Calculated properties

ZrSnS4 (Imma) was studied in DFT-r2SCAN, where its volume equals 23.9 Å³/atom.
Within PBE+D3(BJ), InGaSe2 (P-6m2) is found to have a lattice constant a of 3.901 Å and a lattice constant c of 16.23 Å.
Within DFT-PBE, Zr_Ti^{0} in HfZr2TiN4 (Pmm2) (supercell size: 32 atoms, reference: pure elements) is found to have a formation energy of -0.40 eV.
Within DFT (LDA), the (0001) Rb3Bi surface (P63/mmc) (5.8 Å thick film) is found to have a density of states within about 0.2 eV of the Fermi level of 0.300 states/eV per atom.
As substituting for S (site 4 of 4) in HfSnS4 (P3m1) (6.25% As) was studied in DFT-HSE06 (remark: doubtful: differences from other cells or methods may come from unequal k-meshes, smearings or other settings), where its net spin moment of the cell equals 1 μB and its largest spin moment on one atom equals 0.286 μB.
As_N^{0} (site 3 of 4) in Ga5AlN4As2 (P3m1) (supercell of 36 atoms) was studied in DFT-PBEsol, where its computed gap between filled and empty levels equals 0.000 eV.
Within DFT-PBE, the (11-20) L11 NiCu surface (6.3 Å thick film) is found to have a surface energy of 1.95 J/m2.
The (010) surface of β-ZrSi (Cmcm) (19.9 Å film) was studied in DFT-PBE, where its mean distance to the nearest neighbour equals 2.639 Å, its distance between the film's outermost nuclei equals 17.46 Å and its shortest distance between two atoms equals 2.457 Å.
IrCoCu2Al4 (Cmm2) was studied in DFT (LDA), where its density of states within about 0.4 eV of the Fermi level equals 0.110 states/eV per atom.
Al4NiAg3 (R-3m) was studied in DFT-r2SCAN, where its density of states within about 0.4 eV of the Fermi level equals 0.355 states/eV per atom.
MgTiB4 (P6/mmm) was studied in DFT-PBE, where its density of states within about 0.4 eV of the Fermi level equals 0.158 states/eV per atom.
The (010) surface of ZrHfSi2 (P21/m) (3.8 Å film) was studied in DFT-PBEsol, where its mean distance to the nearest neighbour equals 2.556 Å, its distance between the film's outermost nuclei equals 2.108 Å and its shortest distance between two atoms equals 2.414 Å.
Within DFT-PBE, the (010) surface of SrGa2In2 (Imm2) (4.9 Å film) is found to have a surface energy of 0.51 J/m2.
Within DFT-r2SCAN, ordered Sn0.5Si0.5O2 (Cmmm) is found to have a lattice constant a of 6.251 Å, a lattice constant b of 6.422 Å and a lattice constant c of 2.945 Å.
Vac_Ta^{0} (4-fold site) in Ta5Ge3 (Fmmm) (supercell of 32 atoms, under tantalum-rich conditions) was studied in DFT-r2SCAN (remark: doubtful: it includes the strain energy of another functional's geometry), where its formation energy equals 1.77 eV.
Within PW91, the (010) IrPtSi2 surface (P21/m) (7.2 Å thick film) is found to have a density of states within about 0.2 eV of the Fermi level of 0.430 states/eV per atom.
In the lab, SiC (F-43m) shows a band gap of 2.2 eV (β (cubic, diamond-type)). beta-SiC was studied in DFT-PBEsol, where its computed band gap equals 1.24 eV.
the (100) ordered In0.5Al0.5P surface (P-4m2) (18.0 Å thick film) was studied in DFT (LDA), where its ionization potential equals 5.43 eV.
A two-dimensional structure of HfSnSe4 (P2/m) (2-layer) was studied in PBE+D3(BJ), where its work function equals 5.83 eV.
Within PBE+D3(BJ), a sheet of Janus PtSSe (P3m1) (2 layers) is found to have a mean distance to the nearest neighbour of 2.448 Å, a height between the outermost atoms of 7.412 Å and a mean spacing of the layers of 4.859 Å.
Within DFT-PBEsol, a neutral Au vacancy in Au (Fm-3m) (27-atom cell) is found to have a mean outward shift of the defect site's first shell of neighbours of -0.054 Å and a largest shift of a host atom of 0.054 Å.
the (101) LaMn2Ge2 surface (I4/mmm) (11.3 Å thick film) was studied in DFT-PBE, where its magnetic moment equals 0.97 μB/atom.
MoSTe (R3m) was studied in PET-OMAD-S+D3(BJ) (machine-learned potential), where its formation energy equals -0.64 eV/atom.
Measurements on PtS2 (1T layered, P-3m1) find a band gap of 1.03 eV (few layers, film, 3.8 nm, 77 K, STS). A two-dimensional structure of 1T-PtS2 (P-3m1) (4-layer) was studied in HSE06@PBE, where its computed band gap equals 1.00 eV.